Simulation summary

As measured, TiC (Fm-3m) has a volume of 10.13 Å³/atom (diffraction). At the PBE level, cubic TiC shows an atomic volume of 10.2 Å3/atom.
At the optB88-vdW level, Na₆GeTe (space group P6̄m2) shows a formation energy of -0.40 eV/atom.